Calculated properties

| formula | space group | system | theory | result | experiment |
|---|---|---|---|---|---|
| CdO | Fm-3m | -0.8% biaxial strain in the (001) plane | PBEsol | volume 12.9 Å³/atom | unstrained CdO (Fm-3m): volume = 12.94 Å³/atom (diffraction) |
| PtPdZn8 | P4/m | - | LDA | density of states within about 0.2 eV of the Fermi level 0.207 states/eV per atom | - |
| ordered RbIn0.5Ga0.5S2 | P2/m | - | PBEsol | mean electron effective mass 0.25 m_e | - |
| Ni2CoFe | P4/mmm | (001)-plane biaxial strain: +2%, cell clamped out of plane | SCAN | density of states within about 0.2 eV of the Fermi level 0.569 states/eV per atom; mean Fermi velocity 4.208 10⁵ m/s; spin polarisation near the Fermi level -49.18 %; largest spin moment on one atom 3.047 μB | - |